First-principles data

According to r²SCAN, Ba5 Ga5 Ge1 (P-6m2, #187) has an elastic constant C11 of 56.1 GPa, an elastic constant C12 of 11.7 GPa, an elastic constant C13 of 24.0 GPa, an elastic constant C33 of 65.9 GPa and an elastic constant C44 of 19.7 GPa.

At the r2SCAN+rVV10 level, C2H6N4NaO4P (C2/c, #15) shows an elastic constant C11 of 49.7 GPa, an elastic constant C12 of 40.4 GPa, an elastic constant C13 of 23.6 GPa, an elastic constant C22 of 58.7 GPa, an elastic constant C23 of 6.6 GPa and an elastic constant C33 of 36.4 GPa.

According to r²SCAN, Dy2Au2In (P4/mbm) has a mean Dy Bader volume of 16.7 Å^3, a mean Au Bader volume of 27.3 Å^3 and a mean In Bader volume of 27.6 Å^3.

At the r²SCAN level, Ba1 Cu1 Ga1 Ir1 (R3m, #160) shows an elastic constant C11 of 145 GPa, an elastic constant C12 of 82.7 GPa, an elastic constant C13 of 29.3 GPa, an elastic constant C33 of 104 GPa, an elastic constant C44 of 11.4 GPa and an elastic constant C14 of 0.5 GPa.

According to r2SCAN+rVV10, Pt1 Rh1 S4 (C2/m, #12) has an atomic volume of 17 Å³ per atom.

At the r²SCAN level, Mo1 Nb2 Ta3 (P2_1/m, #11) shows an E_f of -0.1 eV per atom.

According to r²SCAN, Ba4 In1 Mg3 (P4/mmm, #123) has a hyperbolic bandwidth of 0.00 eV and an avg. Im ε_inter for λ from 800 to 2500 nm of 26.

According to HSE06, nickel selenite (C2/m, #12) has a calculated E_g^dir of 4.11 eV.

At the r²SCAN level, Cu2 Ni3 Zn4 (C2/m, #12) shows a D(E_F) of 0.40 per eV per atom.

At the r2SCAN+rVV10 level, Cl7 Cs2 Cu1 (I4/mmm, #139) shows a pressure coefficient of the band gap dE_g/dP of -25.9 meV/GPa, a calculated volumetric deformation potential of the energy gap of 0.48 eV, a calculated logarithmic volume derivative of the minimum direct bandgap of 0.55 eV and a bulk modulus of 18.6 GPa.

At the r2SCAN + SOC level, Ba1 O7 Sr2 Ti2 (I4/mmm, #139) shows a valence-band spin splitting of 0.00 meV, a VB spin-splitting coefficient α of 0.00 eV Å, a CB spin splitting of 0.00 meV and a CB spin-splitting coefficient α of 0.00 eV Å.

At the r2SCAN+rVV10 level, C1 La3 Sb1 (P6_3/mmc, #194) shows a Bader partial charge averaged over La sites of 1.24 e, a Bader partial charge averaged over C sites of -1.86 e and a Bader partial charge averaged over Sb sites of -1.85 e.

According to r2SCAN+rVV10, BaSrAs6 (Cm) (remark: metallic, and in good metals electrons carry most of the heat) has a B/G of 1.68, a longitudinal sound velocity of 3.83 km/s, a transverse sound velocity of 2.20 km/s, an average sound velocity of 2.45 km/s, a T_Debye of 245 K and a minimum lattice thermal conductivity κ_min of 0.52 W/m-K.

At the r²SCAN level, alpha-neodymium(III) sulfide shows a splitting of the top two valence bands of 0.00 eV.

At the r²SCAN level, O8 Sr1 Ti1 V2 (P-3m1, #164) shows an E_f of -2.9 eV per atom.

At the r2SCAN+rVV10 level, Ag2 Ca1 Cl9 Rb3 (P-3m1, #164) shows an orbital-resolved DOS at E_F for Ag 4d (eV⁻¹ per Ag atom) of 0.80, an orbital-resolved DOS at E_F for Ca 3d (eV⁻¹ per Ca atom) of 0.073 and an orbital-resolved DOS at E_F for Cl 3p (eV⁻¹ per Cl atom) of 0.30.

According to r²SCAN, Sb1 Ta2 V1 (Ama2, #40) has an elastic constant C11 of 360 GPa, an elastic constant C12 of 106 GPa, an elastic constant C13 of 103 GPa, an elastic constant C22 of 313 GPa, an elastic constant C23 of 167 GPa and an elastic constant C33 of 309 GPa.

According to r2SCAN+rVV10, PtSn(NH3)4Cl6 (Cmce) has a splitting of the top two valence bands of 0.00 eV.

According to r²SCAN, Pd1 Pt2 Sr2 (Immm, #71) has a mean Sr Bader volume of 18.6 Å^3, a mean Pd Bader volume of 24.8 Å^3 and a mean Pt Bader volume of 26.8 Å^3.

According to r2SCAN+rVV10, C30H36Br2N2O4 (P-1, #2) has a splitting of the top two valence bands of 0.13 eV.

At the r2SCAN + SOC level, C13H19NO (Cc, #9) shows a valence-band spin splitting of 0.00 meV and a CB spin splitting of 0.00 meV.

According to r²SCAN, Au1 C1 Ti2 Zr1 (P4/mmm, #123) has an imaginary part of the interband dielectric function at 0.5 eV of 19, an imaginary part of the interband dielectric function at 0.75 eV of 18, an imaginary part of the interband dielectric function at 1 eV of 21, an imaginary part of the interband dielectric function at 1.25 eV of 21, an imaginary part of the interband dielectric function at 1.5 eV of 24 and an imaginary part of the interband dielectric function at 2 eV of 21.

According to r²SCAN, Tb2Rh3Sn5 (Cmc21) (remark: 4f levels left out) has a bandgap calculated with spin–orbit coupling (SOC) of 0.00 eV.

When YbBO3 (P63/mcm) is measured, the volume is 10.53 Å³/atom (diffraction). According to r²SCAN, YbBO3 (R-3c) has an atomic volume of 11 Å³ per atom.